{"compound": "AlZn2Hf5", "space_group": "Fmmm, #69", "method": "PET-MAD-S 1.6 (machine-learned potential)", "volume [Å3/atom]": 18.9}
{"compound": "InSc2N3", "space_group": "C2/c, #15", "method": "CHGNet 0.3.0 (machine-learned potential)", "volume [Å3/atom]": 12.0}
{"compound": "Sr2GaSbP", "space_group": "P21/m", "method": "MACE-MPA-0 (machine-learned potential)", "volume [Å3/atom]": 30.5}
{"compound": "γ′-GaSe", "space_group": "R-3m", "experimental value": "GaSe (P63/mmc): volume = 24.13 Å³/atom (diffraction)", "method": "rev-vdW-DF2", "volume [Å3/atom]": 25.0}
{"compound": "SrCaScCuO6", "space_group": "F-43m", "method": "r2SCAN", "volume [Å3/atom]": 11.8}
{"compound": "WTi4", "space_group": "P21/m, #11", "method": "PET-MAD-S 1.6 (machine-learned potential)", "volume [Å3/atom]": 16.9}
{"compound": "ZrHf2N", "space_group": "Pnna, #52", "method": "r2SCAN", "volume [Å3/atom]": 17.7}
{"compound": "NbLiO2", "space_group": "P63/mmc, #194", "experimental value": "volume = 9.66 Å³/atom (diffraction)", "method": "r2SCAN", "volume [Å3/atom]": 9.5}
{"compound": "CdZn2Te3", "space_group": "Imm2", "method": "PBEsol", "volume [Å3/atom]": 29.8}
{"compound": "InIr2Mg", "space_group": "Fm-3m, #225", "method": "MACE-MPA-0 (machine-learned potential)", "volume [Å3/atom]": 16.2}
{"compound": "post-perovskite MgGeO3", "experimental value": "MgGeO3 (C2/c): volume = 10.88 Å³/atom (293 K, diffraction)", "method": "rigid-ion Morse (force field)", "volume [Å3/atom]": 9.4}
{"compound": "Ni4W", "space_group": "I4/m, #87", "experimental value": "volume = 11.67 Å³/atom (diffraction)", "method": "PET-OMat-S (machine-learned potential)", "volume [Å3/atom]": 11.7}
{"compound": "Ti2NiAl3", "space_group": "P63/mmc", "method": "PBEsol", "volume [Å3/atom]": 14.6}
{"compound": "Mg4RuRhIrAu", "space_group": "P2/m", "method": "r2SCAN", "volume [Å3/atom]": 15.2}
{"compound": "Cu3Au", "space_group": "Pmmm, #47", "experimental value": "Cu3Au (Pm-3m): volume = 13.08 Å³/atom (diffraction)", "method": "r2SCAN", "volume [Å3/atom]": 13.1}
{"compound": "Ta5W", "space_group": "Cmmm", "method": "PBEsol", "volume [Å3/atom]": 17.3}